Compound & Space group & Case & Functional & Remark & Result & experiment \\
\hline
orthorhombic ZnPt$_{2}$In & Pmm2 & +1% biaxial strain in the (010) plane, other dimensions held & DFT-HSE06 & without LO-TO splitting & maximum zone-center phonon frequency (no LO-TO splitting) 183 cm-1 & - \\
trigonal In$_{3}$Al$_{3}$Sb$_{2}$As$_{4}$ & P3m1 & -3% biaxial strain in the (11-20) plane, other dimensions held & MACE-MPA-0 (machine-learned potential) & - & ΔE vs. the undeformed cell 22.12 meV atom⁻¹; average of the two in-plane principal stresses (tension taken as positive) -4.452 GPa & - \\
tetragonal Sc$_{3}$Pd$_{2}$Ni & P4/mmm & - & DFT-r2SCAN & without LO-TO splitting & maximum zone-center phonon frequency (no LO-TO splitting) 245 cm-1 & - \\
tetragonal ZrSiTe & P4/nmm & - & SCAN+rVV10 & - & average volume per atom 22.4 Å³/atom & volume 21.58 Å³/atom (diffraction) \\
tetragonal LaIr$_{2}$Zn$_{2}$ & I4/mmm & - & DFT (LDA) & - & calculated E$_{g}$ 0.00 eV & - \\
orthorhombic TiW$_{2}$RuN$_{2}$ & Imm2 & - & DFT-r2SCAN & - & near-Fermi-level density of states (DOS, window half-width ≈ 0.2 eV) 0.380 states/eV per atom; directionally averaged bare plasma frequency 2.558 eV; direction-averaged ρλ 25.64 10⁻¹⁶ Ω m² & - \\
CaLaSi2 & Cmcm & on the lattice of BaLaSi2 & DFT-PBEsol & - & near-Fermi-level density of states (DOS, window half-width ≈ 0.2 eV) 0.635 states/eV per atom & - \\
tetragonal LaRhGe & I4$_{1}$md & - & PET-OMat-S (machine-learned potential) & without LO-TO splitting & maximum zone-center phonon frequency (no LO-TO splitting) 238 cm-1 & - \\
monoclinic Cu$_{2}$ZnICl$_{3}$ & Cm & - & DFT-r2SCAN & - & volumetric mass density 4.194 g/cm^3; mean nearest-neighbour (NN) spacing 2.349 Å; lattice parameter a 7.741 Å; b 8.073 Å; c-axis length 5.402 Å; angle β between the conventional lattice vectors a and c 92.93 deg & - \\
monoclinic InCl$_{3}$ & C2/m & - & HSE06+D3 & - & average volume per atom 27.7 Å³/atom & - \\
cubic BaPdF$_{6}$ & Fm$\bar{3}$m & - & HSE12s & - & bulk modulus 44 GPa & - \\
cubic WFe$_{2}$ & Fd$\bar{3}$m & - & r²SCAN+rVV10 & - & E$_{form}$ 0.15 eV/atom & - \\
cubic Nb$_{6}$RuAu & Pm$\bar{3}$ & - & DFT-HSE06 & - & average volume per atom 17.1 Å³/atom & - \\
cubic MnNi$_{3}$S$_{4}$ & P$\bar{4}$3m & - & DFT (LDA) & - & near-Fermi-level density of states (DOS, window half-width ≈ 0.2 eV) 0.493 states/eV per atom & - \\
orthorhombic Ca$_{2}$ThS$_{4}$ & Cmmm & -4.5% uniaxial strain along [001], other dimensions held & r²SCAN+D3(BJ)-ATM & - & ε$_{s}$ 10.6 & - \\
tetragonal Hf$_{4}$RhAu & P4/mmm & - & r²SCAN+SOC & - & near-Fermi-level density of states (DOS, window half-width ≈ 0.2 eV) 0.524 states/eV per atom & - \\
monoclinic In$_{2}$TeS$_{4}$ & C2/m & -2.25% biaxial strain in the (001) plane & r²SCAN+D3(BJ) & - & ΔE vs. the undeformed cell 4.124 meV atom⁻¹; average of the two in-plane principal stresses (tension taken as positive) -1.149 GPa & - \\
trigonal CaCd$_{2}$Sb$_{2}$ & P$\bar{3}$m1 & - & PET-OMAD-S (machine-learned potential) & without LO-TO splitting & maximum zone-center phonon frequency (no LO-TO splitting) 166 cm-1 & - \\
orthorhombic Cu$_{5}$Al & Cmmm & on the lattice of Ni5Al & DFT (LDA) & - & calculated E$_{g}$ 0.00 eV & - \\
trigonal SnPt$_{2}$S$_{4}$Se$_{2}$ & P3m1 & -1.5% uniaxial strain along [1-100] & r²SCAN+D3(BJ) & - & average lateral strain 0.644 % & - \\
LiO8 & F222 & - & DFT-PBEsol & - & E$_{form}$ -0.37 eV/atom & - \\
orthorhombic VO$_{2}$At & Cmcm & - & DFT-PBEsol & doubtful: it includes the strain energy of another functional's geometry & E$_{form}$ -1.81 eV/atom & - \\
tetragonal AgScS$_{2}$ & P$\bar{4}$m2 & - & DFT-r2SCAN & - & calculated E$_{g}$ 2.00 eV & - \\
cubic Ti$_{2}$MoNi & Fm$\bar{3}$m & - & PET-OMat-S (machine-learned potential) & - & E$_{form}$ -0.28 eV/atom & - \\
BaSrAl3GaO8 & P3 & - & DFT-PBEsol & doubtful: the cell and its end members may not have kept one structure & formation energy referenced to the P$\bar{3}$1m phases of BaSrAl$_{4}$O$_{8}$ and BaSrGa$_{4}$O$_{8}$ 1.038 meV atom⁻¹ & - \\
orthorhombic Cs$_{2}$Rb$_{6}$TeSe$_{3}$ & Fmm2 & - & DFT-r2SCAN & - & direction-averaged hole mass m$_{h}$ (harmonic mean) 2.317 m0; highest zone-center phonon frequency of the computed cell 101.8 cm-1; formation energy referenced to the P$\bar{4}$m2 phases of CsRb$_{3}$Te$_{2}$ and CsRb$_{3}$Se$_{2}$ 4.868 meV atom⁻¹ & - \\
rhombohedral Tl$_{2}$SrPbBr$_{6}$ & R3 & - & MS0 & doubtful: it includes the strain energy of another functional's geometry & E$_{form}$ -1.36 eV/atom & - \\
triclinic CsYIn$_{2}$I$_{4}$Br$_{2}$ & P1 & - & DFT-PBEsol & - & E$_{form}$ -1.30 eV/atom & - \\
rhombohedral BaTiO$_{3}$ & R$\bar{3}$ & - & DFT-HSE06 & - & calculated minimum vertical band gap 5.263 eV & BaTiO3 (P4mm): smallest direct gap 3.05 eV (298 K, optical absorption) \\
ZnO & P42/mnm & - & HISS+SOC & - & calculated E$_{g}$ 3.40 eV & ZnO (hexagonal): band gap 3.2 eV (300 K, direct) \\
SrCaRh2Ge2 & P4mm & - & PET-OMat-S (machine-learned potential) & - & G$_{H}$ 32.53 GPa; Young's modulus E in the Hill approximation 79.43 GPa; C11 126.9 GPa; C12 38.77 GPa; C13 33.95 GPa; C33 39.07 GPa & - \\
hexagonal TaNb$_{2}$AlB$_{8}$ & P6/mmm & - & DFT-r2SCAN & - & E$_{form}$ -0.56 eV/atom & - \\